Calculated properties

[DD-r2SCANH] CH6N4O4 in P21/c, #14, at a pressure of 6 GPa (remark: doubtful: the step to a band edge, which was taken from another method's bands, may not hold here): computed bandgap energy = 4.80 eV
[DFT (PBEsol)] Ta2Cr2AlC3 in P63/mmc, #194, +0.5% (0001) biaxial strain: strain component in the direction normal to (0001) = -0.300 %
[r2SCAN meta-GGA] ZrGe in P63/mmc, #194, wurtzite input cell: enthalpy of formation = -0.48 eV per atom
[DFT-LDA] Pb3Hg2S4Te in R3m, #160, at a pressure of 6 GPa: DOS near EF (about ±0.2 eV) = 0.123 states/eV per atom
[WC] Ti3NbSiC2 in Cmcm, #63: DOS near EF (about ±0.4 eV) = 0.428 states/eV per atom
[PET-OMAD-S (machine-learned potential)] NiPtBi3 in P21/m, +0.75% uniaxial strain along [001]: average volume per atom = 23.0 Å^3/atom
[HSE06 hybrid DFT] Al3Sb2As in Cmcm, -2.4% uniaxial strain along [001]: DOS near EF (about ±0.4 eV) = 0.211 states/eV per atom
[GLLB-SC] CuCd2GaS4 in I-42m, #121, [001] axis strained uniaxially by -1.5%: conduction-band effective mass = 0.17 m_0
[r2SCAN meta-GGA] Cs2ScAgH6 in Fm-3m, #225: conduction-band effective mass = 1.31 m_0
[DD-r2SCANH] Ba2Pb4TiO8 in I4/mmm: computed bandgap energy = 1.39 eV
[SevenNet-0 (machine-learned potential)] MgSiAsP in P1, #1, P1-ordered, unlike-pair fraction 58%: bulk modulus B = 65 GPa
[DFT (PBEsol)] SrCuSb2 in P4/nmm, #129: enthalpy of formation = -0.53 eV per atom
[HLE17] Al4Se4TeS in Pmm2, +3% biaxial strain in the (100) plane: computed minimum vertical band gap = 2.750 eV
[DFT-LDA] PbTa7O9 in P4/mmm, #123: DOS near EF (about ±0.4 eV) = 0.257 states/eV per atom
[DFT-LDA] La2AlO2 in I4/mmm, #139, lattice parameters set to La2InO2 values (remark: doubtful: it relaxed to a cell whose proportions differ from the given one's by over 8%): DOS near EF (about ±0.2 eV) = 0.999 states/eV per atom
[HSE06 hybrid DFT] Mn3N2 in I4/mmm, #139, +2% (001) biaxial strain (remark: not the ground state): computed bandgap energy = 0.00 eV
[PBEsol+D3] InGaS3 in Cmc21, #36, -1.2% (010) biaxial strain: computed bandgap energy = 1.91 eV [expt.: unstrained InGaS3 (P61): band gap 2.73 eV (imaging spectroscopic ellipsometry)]
[DFT-LDA] MgAg2Zn in P4/mmm, on the lattice of MgAg2Sn (remark: doubtful): mean magnitude of the group velocity on the Fermi surface = 11.63 10⁵ m/s
[DFT-LDA] AlGaN2 in P3m1, #156, P3m1-ordered, unlike-pair fraction 38% (remark: doubtful: it includes the strain energy of another functional's geometry): energy relative to the P3m1 ordering with 25% unlike pairs = -0.050 meV/atom
[DFT (PBEsol)] Ni3AuSn2Sb in Cm, +2% biaxial strain in the (001) plane: computed bandgap energy = 0.00 eV
[DFT (PBEsol)] Nb2Ni in P4/nmm, #129: enthalpy of formation = -0.11 eV per atom
[MACE-MPA-0 (machine-learned potential)] Ir12Co2Ni in I4/m: average volume per atom = 13.8 Å^3/atom
[r2SCAN+rVV10] C4H16B5NO11 in P1, #1, (001) in-plane biaxial strain of +1.5%, no out-of-plane cell relaxation (remark: doubtful: the cell isn't fully relaxed): conduction-band effective mass = 0.71 m_0
[GFN1-xTB (tight binding)] Cu in Fm-3m: bulk modulus B = 72 GPa [expt.: bulk modulus 140 GPa (293 K, soft)]
[r2SCAN meta-GGA] MgPb3Sn2Se6 in P3m1, #156, [11-20] axis strained uniaxially by -2%: lattice parameter a = 4.238 Å, lattice parameter c = 21.14 Å, ρ = 6.944 g/cm3, avg. NN distance rNN = 2.963 Å, shortest Se–neighbor distance in the first coordination shell = 2.802 Å, longest center-to-vertex distance in the Se coordination polyhedron = 3.095 Å
[HSE03] Ba2Ga3Al4Ge in P-4m2, #115, +1.5% (001) biaxial strain: DOS near EF (about ±0.2 eV) = 0.202 states/eV per atom, E_strained − E_unstrained = 3.321 meV/atom, mean in-plane stress σ∥ (positive = tensile) = 1.516 GPa
[PET-OMat-S (machine-learned potential)] MnFe3B4 in Pmm2, #25: bulk modulus B = 249 GPa
[r2SCAN meta-GGA] InGa3P2Sb2 in Cmm2, #35, [100] axis strained uniaxially by -3%: average volume per atom = 25.3 Å^3/atom
[HSE06 hybrid DFT] Cs2SH2Br4 in I4/mmm: conduction-band effective mass = 0.64 m_0
[DFT (PBEsol)] Mn2InGa in P4/mmm, #123: wavenumber of the lowest-lying optical phonon at the Brillouin zone centre (negative if imaginary) = 126.4 cm-1
[r2SCAN meta-GGA] NpIr2 in R-3m, #166: average volume per atom = 18.0 Å^3/atom [expt.: NpIr2 (Fd-3m): volume 17.64 Å³/atom (diffraction)]
[HSE06 hybrid DFT] CdHg3ZnSe5 in Imm2, #44: computed minimum vertical band gap = 0.532 eV